First-principles data

crystal	space group	case	experiment	method	volume [Å³/atom]
triclinic AgAuBr2Cl2	P-1	-	-	HSE06+D3(BJ)	25.6
tetragonal BaAgGa6	P4/mmm	-	-	optB88-vdW	21.7
cubic CoNi3Si8	Pm-3m	[110] axis strained uniaxially by -1.5%	-	DFT-PBEsol	12.7
trigonal BaPb2	P-3m1	-	-	DFT (LDA)	35.1
rhombohedral LaPd2Ga	R-3m	-	-	HISS	20.8
monoclinic ZnInGaGeN4	Pm	-	-	optB88-vdW	13.0
orthorhombic ZrTi2Nb6	Fmmm	-	-	DFT-r2SCAN	18.4
monoclinic LaSc2F3At6	Cm	-	-	rVV10	29.4
tetragonal In2SnSe	I-42d	-	-	DFT-PBEsol	32.6
trigonal AlIr2Sn2	P-3m1	-	-	DFT-r2SCAN	18.1
rhombohedral MgZn3S2Se2	R3m	-	-	MACE-MPA-0 (machine-learned potential)	22.8
orthorhombic Ag2CdHfS2Te2	Fmm2	-	-	HISS	28.9
tetragonal Ta3VPt4	I4/mmm	-	-	r²SCAN+SOC	15.6
tetragonal Ga2SSe2	I41md	-	-	DFT-PBEsol	27.2
orthorhombic silicon(IV) sulfide (SiS2)	Pnnm	-	SiS2 (I-42d): volume = 21.34 Å³/atom (diffraction)	rSCAN	17.1
AgCuHgSnTe4	I-4	at 8 GPa	-	optPBE-vdW	29.0